Simulation summary

| crystal | symmetry | system | functional | remark | result | measured |
|---|---|---|---|---|---|---|
| Gd2Ru3Pt | R-3m | - | SevenNet-0 (machine-learned potential) | - | lowest optical phonon at the zone centre (negative if imaginary) 52.70 cm⁻¹ | - |
| NiZrO3 | R-3 | (10-10) in-plane biaxial strain of +1% | DFT-HSE06 | - | lowest optical phonon at the zone centre (negative if imaginary) 164.2 cm⁻¹ | - |
| ScCuSi | P63/mmc | (0001) in-plane biaxial strain of +1.6% | PET-MAD-S 1.6 (machine-learned potential) | - | lowest optical phonon at the zone centre (negative if imaginary) -129.6 cm⁻¹ | - |
| Ba2LuFeO6 | Fm-3m | - | LC-ωPBE | not the ground state | lowest optical phonon at the zone centre (negative if imaginary) 127.6 cm⁻¹ | - |
| ScIrCoIn | F-43m | - | DFT-r2SCAN | - | lowest optical phonon at the zone centre (negative if imaginary) 162.0 cm⁻¹ | - |
| monoclinic Ba2BiTaO6 | - | uniaxially strained by +2% along [001], zero transverse strain | DFT-r2SCAN | - | lowest optical phonon at the zone centre (negative if imaginary) 36.83 cm⁻¹; mean electronic relative permittivity 5.155; long-wavelength refractive index (mean over directions) 2.270 | - |
| hexagonal MoSi2 | - | (10-10) in-plane biaxial strain of +2.4% | BEEF-vdW | - | lowest optical phonon at the zone centre (negative if imaginary) 186.6 cm⁻¹ | - |
| PbCdSn2Se4 | P2/m | - | DFT-PBEsol | - | lowest optical phonon at the zone centre (negative if imaginary) 34.11 cm⁻¹ | - |
| In2GaAl2Sb5 | R3m | at 0.5 GPa | GAM | - | lowest optical phonon at the zone centre (negative if imaginary) 26.17 cm⁻¹ | - |
| Pb4SnS4Se | R-3m | +2% biaxial strain in the (0001) plane, other dimensions held | DFT-r2SCAN | - | lowest optical phonon at the zone centre (negative if imaginary) -76.12 cm⁻¹ | - |
| IrPdCuGa | F-43m | under 5 GPa | DFT-HSE06 | - | lowest optical phonon at the zone centre (negative if imaginary) 160.3 cm⁻¹ | - |
| CaIn4Sb2 | R-3m | - | DFT-r2SCAN | - | lowest optical phonon at the zone centre (negative if imaginary) 24.66 cm⁻¹ | - |
| Hf4CN | Cmmm | - | SevenNet-0 (machine-learned potential) | - | lowest optical phonon at the zone centre (negative if imaginary) -29.83 cm⁻¹ | - |
| trigonal Se | P3121 | under 2 GPa | r2SCAN+D3(BJ) | - | lowest optical phonon at the zone centre (negative if imaginary) 127.4 cm⁻¹; mean lattice thermal conductivity at 300 K 3.542 W/(m K); lattice thermal conductivity across the c axis at 300 K 1.992 W/(m K); lattice thermal conductivity along the c axis at 300 K 6.642 W/(m K); mean lattice thermal conductivity at 300 K with a single isotope of each element 3.618 W/(m K) | Se (P3121) at ambient pressure: thermal conductivity 2 W/(m K) (298 K); Se (P3221) at ambient pressure: thermal conductivity 4.52 W/(m K) (along c, 300 K, recommended value from a compilation of measurements); Se (gray, P3121) at ambient pressure: thermal conductivity 1.31 W/(m K) (in the basal plane, 300 K) |
| AgTaCl6 | R-3 | at 1.5 GPa | DFT-PBEsol | - | lowest optical phonon at the zone centre (negative if imaginary) 52.70 cm⁻¹ | - |
| IrPt2Cu | Pmmm | - | DFT-PBEsol | - | lowest optical phonon at the zone centre (negative if imaginary) 98.30 cm⁻¹ | - |